DFT results

r2SCAN meta-GGA gives La2AgAuO6 in Pm a m_h* (harmonic average over directions) of 2.371 m_e, a largest normal-mode wavenumber at the simulation cell's Brillouin-zone center of 646.4 1/cm and a mixing energy relative to LaAuO3 and LaAgO3 in the Ama2 structure of -2.788 meV per atom.

r2SCAN meta-GGA predicts that AgBiO3 in C2/m has a cell volume per atom of 15 Å³/atom. Experimentally, AgBiO3 (R-3) has a volume of 14.81 Å³/atom (diffraction).

PET-OMAD-S (machine-learned potential) gives Ba2CdSeO6 in Fm-3m a modulus of rigidity (Hill average) of 63.79 GPa, an E_VRH of 164.1 GPa, a C11 of 214.3 GPa, a C12 of 84.62 GPa, a C44 of 63.10 GPa and a Hill-averaged Poisson ratio of 0.286.

rMS-RPBEl predicts that NbZr2CN2 in I4mm (remark: doubtful: it includes the strain energy of another functional's geometry) has a heat of formation of -1.2 eV/atom.

HSE06+BSE predicts that LaVO4 in Pban (remark: doubtful) has a binding energy E_b of the lowest-energy direct exciton of 1.302 eV, a lowest dipole-allowed exciton energy of 3.415 eV and a BSE refractive index at 589 nm of 2.240.

GAM gives YZrSb in P4/nmm a cell volume per atom of 25 Å³/atom.

DFT-LDA predicts that MgS in F-43m has a cell volume per atom of 22 Å³/atom. Experiment gives MgS (Fm-3m) a volume of 17.61 Å³/atom (diffraction).

PBEsol+DMFT predicts that Mn3ZnS2Te2 in R3m (remark: not the ground state) has a computed bandgap energy of 1.9 eV.

DFT-LDA gives CuPS3 in P42/mnm a computed minimum direct energy gap of 1.174 eV. Experiment gives it a band gap of 2.2 eV (298 K, UV-vis diffuse reflectance).

DFT (PBEsol) gives Li2HgSiSe2Te2 in Fmm2 (remark: doubtful) an average electron effective mass of 0.18 m_e.

PET-MAD-S 1.6 (machine-learned potential) gives Mg4ZnSe5 in R3m (remark: without LO-TO splitting) a highest phonon wavenumber at q = 0 (without LO–TO splitting) of 335 1/cm.

HSE06 hybrid DFT gives YIr in P63/mmc (remark: doubtful: it relaxed to a cell whose proportions differ from the given one's by over 8%; without LO-TO splitting) a highest phonon wavenumber at q = 0 (without LO–TO splitting) of 196 1/cm.

SevenNet-l3i5 (machine-learned potential) gives Ta5Al in Cmmm (remark: doubtful: it relaxed to a cell whose proportions differ from the given one's by over 8%) a bulk modulus B of 189 GPa.

DFT (PBEsol) predicts that LaCu2Si in R-3m has a heat of formation of -0.4 eV/atom.

DFT-LDA gives tetragonal VIr (sheared by +3.6% between the [110] and [001] axes) an average DOS within approximately ±0.2 eV of the Fermi level of 1.106 states/eV per atom and an average band velocity magnitude at E_F of 4.370 10⁵ m/s.

DFT (PBEsol) gives BaZnIn3 in I-4m2 a c-axis resistivity–mean free path product of 23.80 10⁻¹⁶ Ω m².

HSE06 hybrid DFT gives SiO2 in Ibam (-2.4% uniaxial strain along [100]) a computed minimum direct energy gap of 7.863 eV. In the lab, unstrained SiO2 (P42/mnm) shows an optical gap of 8.75 eV (single crystal, 290 K, optical absorption threshold).

BEEF-vdW predicts that ZrSeTe in C2/m (+1.6% [100] uniaxial strain, lateral dimensions fixed) has a computed bandgap energy of 0.0 eV.

r2SCAN meta-GGA predicts that Ti2W3 in R-3m (+2% biaxial strain in the (0001) plane) has a lowest optical phonon frequency at Γ (imaginary shown as negative) of 142.8 1/cm.

HSE06 hybrid DFT gives Ta5Ru in Cmmm a heat of formation of -0.2 eV/atom.

DFT-LDA predicts that AuAgF6 in R-3 has a cell volume per atom of 15 Å³/atom.

PET-OMat-S (machine-learned potential) predicts that Ta2W3N5 in P-6m2 has a cell volume per atom of 11 Å³/atom.

OFR2 gives Li3UO4 in I4/mmm (ε_[100] = +1%, uniaxial) a cell volume per atom of 10 Å³/atom.

PET-OMAD-S (machine-learned potential) gives GaP in I4mm a cell volume per atom of 18 Å³/atom. Experimentally, GaP (F-43m) has a volume of 20.24 Å³/atom (diffraction).

r2SCAN meta-GGA gives K2Rb2SeSO6 in P3m1 a heat of formation of -1.7 eV/atom.

HSE06 hybrid DFT gives SrLaRu2Sn2 in P4mm an average DOS within approximately ±0.2 eV of the Fermi level of 0.596 states/eV per atom.

PBEsol+DMFT predicts that YCo2SiAs in I4mm has a largest local d moment surviving at long times in the paramagnet of 0.347 μB, an instantaneous d-shell moment (maximum over sites) of 1.395 μB and a quasiparticle mass enhancement factor m*/m_b of 1.613.

mBJ gives Cs2MoOF5 in I4mm (-1.2% biaxial strain parallel to (001)) a magnetic moment of 0.1 Bohr magnetons per atom.

DFT (PBEsol) gives Rb4AuI2Cl in P2/m a heat of formation of -1.3 eV/atom.

SevenNet-l3i5 (machine-learned potential) predicts that Zr4PdZn in Cmmm has a modulus of rigidity (Hill average) of 24.38 GPa, an E_VRH of 67.81 GPa, a Hill-averaged Poisson ratio of 0.391, a longitudinal wave velocity of the polycrystalline aggregate of 4.330 km/s, a polycrystalline transverse sound velocity of 1.835 km/s and a Θ_D (elastic) of 225.6 K.

DD-PBE0 predicts that NaAlSbH in P63mc has a computed minimum direct energy gap of 2.891 eV.

r2SCAN meta-GGA gives CdAl2SeTe3 in P1 a lowest optical phonon frequency at Γ (imaginary shown as negative) of 53.60 1/cm.